{"formula": "trimagnesium dinitride", "sg": "Pn3̄m", "xc": "HSE06", "theoretical lowest direct bandgap [eV]": 2.43, "ρ_calc [g/cc]": 2.68, "experiment": "Mg3N2 (Ia-3): band gap 2.8 eV, density 2.71 g/cm³ (specific gravity)"}
{"formula": "Cu₂GeP₂", "sg": "I4̄2d", "case": "without spin polarization", "xc": "r²SCAN", "ΔH_f [eV/atom]": -0.03}
{"formula": "NaSn2Cl5", "sg": "I4/mcm", "xc": "r2SCAN+rVV10", "ρ_calc [g/cc]": 3.57, "cohesion energy [eV/atom]": 3.23}
{"formula": "KNaNi2F6", "sg": "R32", "xc": "r2SCAN+rVV10", "theoretical band gap [eV]": 3.31}
{"formula": "phosphorus(V) chloride", "sg": "P4̄3m", "xc": "r2SCAN+D4", "volume per atom [A^3/atom]": 29.8}
{"formula": "GdIr₃ intermetallic", "sg": "P6₃/mmc", "xc": "r²SCAN", "remark": "the magnetic order is undecided", "magnetic moment per atom [Bohr magnetons per atom]": 1.73}
{"formula": "Mg₅Ag intermetallic", "sg": "I4/mcm", "xc": "r²SCAN", "magnetic moment per atom [Bohr magnetons per atom]": 0.00}
{"formula": "diantimony trisulfide", "sg": "Ama2", "xc": "r2SCAN+rVV10", "theoretical band gap [eV]": 1.28, "experiment": "Sb2S3 (antimonite, Pnma): band gap 1.7 eV"}
{"formula": "NpTc₂ intermetallic", "sg": "R3̄m", "xc": "r²SCAN", "ΔH_f [eV/atom]": -0.03}
{"formula": "lanthanum yttrium selenide (La₂Y₄Se₁₁)", "sg": "Pm", "xc": "HSE06", "theoretical lowest direct bandgap [eV]": 1.24}
{"formula": "LaIrPt intermetallic", "sg": "P2₁3", "xc": "r²SCAN", "ρ_calc [g/cc]": 12.23, "formation energy ΔE_cp relative to the most competing phases [meV atom⁻¹]": 373, "cohesion energy [eV/atom]": 6.18, "D(E_F) [per eV per atom]": 0.74}
{"formula": "Mn₂TeO₆", "sg": "P3̄1c", "xc": "r2SCAN+rVV10", "volume per atom [A^3/atom]": 10.9}